Formula & Space group & Case & experimental value & Method & Remark & Result \\
\hline
SrMnBiF & P4/nmm & gap: HSE06 & - & Meep, on r2SCAN with the gap of HSE06 & - & mask-induced best-focus difference between two pitches 11.9 nm; image contrast of the mask's dense lines 93.0 % \\
tetragonal Mn2B & I4/mcm & (101) surface & - & r2SCAN & - & E_vac − EF 4.07 eV \\
ScAsTe & Pnma & - & - & r2SCAN & - & r2SCAN electron-phonon coupling constant λ at a doping of 0.1 electrons per atom 0.58; r2SCAN logarithmically averaged phonon energy ħω_log with 0.1 added electrons per atom 12.2 meV; superconducting critical temperature Tc at an electron doping of 0.1 per atom (anisotropic theory, r2SCAN) 3.2 K; superconducting critical temperature Tc with 0.1 added electrons per atom in r2SCAN 2.7 K \\
HfZr & P-6m2 & (20-21)-oriented surface & - & r2SCAN & - & surface formation energy 2.16 J m-2 \\
NbSn2 & Fddd & - & superconducting temperature = 2.6 K & anisotropic Eliashberg theory in PBEsol & - & superconducting critical temperature Tc (anisotropic Migdal–Eliashberg) 2.7 K \\
WC-type ZrTe & - & - & - & r2SCAN & - & bulk modulus 100 GPa \\
AsTe & Fm-3m & - & - & r2SCAN+rVV10, from the optical spectrum & - & ħω_p (Drude) 11.31 eV \\
Hf3ZrN2 & C2/m & - & - & anisotropic Eliashberg theory in r2SCAN & - & superconducting transition temperature from anisotropic Eliashberg theory with the r2SCAN functional 3.0 K \\
LiAcBi & P-6m2 & - & - & r2SCAN+rVV10 & - & ωp,a 1.67 eV; plasma frequency for light polarized along b 1.67 eV; plasma frequency ωp along c 1.92 eV; largest principal value of the plasma frequency tensor 1.92 eV \\
La2SbO & P4/nmm & - & - & r2SCAN, for the best-conducting or the mean polarisation & above a zero of ε1 at 1.24 eV that is too damped to count & lowest plasmon resonance energy (max-conductivity or avg. polarization) 11.53 eV \\
TiV(PO4)2 & C2/m & - & - & r2SCAN+U & - & density 3.63 g/cm^3; energy relative to the most stable decomposition products -1 meV/atom \\
Na2PdP & Cmcm & wavelength: 633, thickness: 10 & - & PBEsol, for the best-conducting or the mean polarisation & above a zero of ε1 at 1.30 eV that is too damped to count & lowest plasmon resonance energy (max-conductivity or avg. polarization) 5.06 eV \\
ScNb3C4 & Pm-3m & - & - & r2SCAN & - & shear modulus 206 GPa; Young's modulus E 497 GPa \\
Bi2O2(SO3) & Pc & - & - & r2SCAN & - & shear modulus 18 GPa; Young's modulus E 46 GPa \\
BiIn4Te3 & I4/mmm & - & - & r2SCAN+rVV10 & - & formation energy from the elements -0.31 eV per atom \\
chalcopyrite MgSiAs2 & - & - & optical gap = 1.83 eV (at an unstated temperature) & HSE06 & - & computed minimum direct energy gap 1.76 eV; computed band gap with SOC 1.72 eV \\
Mg2Ge3O8 & P4_332 & - & - & r2SCAN+rVV10 & - & bulk modulus 152 GPa \\
2H-SnS2 & P-3m1 & - & - & HSE06+D3 & - & atomic volume 21.8 Å^3/atom \\
NaBaY(BO3)2 & R-3 & - & - & MPB, on r2SCAN with the gap of HSE06 & - & shortest wavelength with anomalous dispersion in a waveguide 626 nm \\
BaSr2Zn4 & Immm & - & - & r2SCAN & - & r2SCAN resistivity of a square wire of width 8 nm at 300 K, including any spin-orbit correction 61.3 μΩ cm; Drude momentum relaxation time of electrons at 300 K in r2SCAN, with any spin-orbit coupling correction included 7.7 fs; Ziman resistivity ρe-ph at T = 77 K (r²SCAN plus SOC correction, if any) 10.78 μΩ cm; r2SCAN plasma energy including any spin-orbit correction 3.58 eV; temperature coefficient of the phonon-limited resistivity at 300 K (r2SCAN, with any spin-orbit correction) 0.342 % per K; ρ_max/ρ_min over crystal directions 1.30 \\
Mg5Ga2 & Ibam & - & - & r2SCAN & - & bulk modulus 50 GPa \\
ZrNb2W & Fm-3m & - & - & G0W0 from r2SCAN & - & G0W0 quasiparticle lifetime of electrons 2 eV above the Fermi level 6.85 fs; G0W0 electron inelastic mean free path at 2 eV 3.9 nm; G0W0 electron inelastic mean free path at 5 eV 0.7 nm; quasihole lifetime at 2 eV from one-shot GW 3.4 fs; hole IMFP at 2 eV (G0W0) 1.3 nm \\
zinc-blende TlP & - & - & - & r2SCAN & - & atomic volume 27.6 Å^3/atom \\
L21 ScAu2In & - & - & ScAu2In (CsCl type, Pm-3m): superconducting temperature = 3.02 K & isotropic Eliashberg theory in r2SCAN & - & superconducting Tc within the isotropic approximation to Eliashberg theory 1.4 K \\